Simulation summary

Task: estimate the DFT-r2SCAN result for MgCd3S3Se (No. 25).
Answer: volume 26 Å³/atom

Q: What does DFT-PBEsol give for Pt (No. 194)?
A: The volume is 15 Å³/atom.
Measurements on Pt (Fm-3m) find a volume of 15.08 Å³/atom (diffraction).

Q: What does DFT-r2SCAN give for SnAg4Ca2Ge3 (No. 38)?
A: The volume is 21 Å³/atom.

Q: What does DFT-r2SCAN give for ordered CdTe0.75Se0.25 (No. 8)?
A: The volume is 34 Å³/atom.

Q: What does PET-OMat-S (machine-learned potential) give for NiIr5 (No. 6)?
A: The volume is 14 Å³/atom.

Q: What does DFT-r2SCAN give for ordered In0.5Ga0.5S (No. 15)?
A: The volume is 25 Å³/atom.

Q: What does rVV10 give for NiI3 (No. 148)?
A: The volume is 32 Å³/atom.

Task: estimate the DFT-PBEsol result for Ir3Co3Cr2 (No. 69) (remark: doubtful).
Answer: volume 12 Å³/atom

Task: estimate the r2SCAN+SOC result for AlZnAu2La (No. 22).
Answer: volume 21 Å³/atom

Task: estimate the DFT-PBEsol result for HfCu2SSe2 (No. 12).
Answer: volume 19 Å³/atom

Q: What does DFT-r2SCAN give for K2CsAt3 (No. 164)?
A: The volume is 53 Å³/atom.

Task: estimate the DFT-r2SCAN result for NiCo2Fe2 (No. 107).
Answer: volume 11 Å³/atom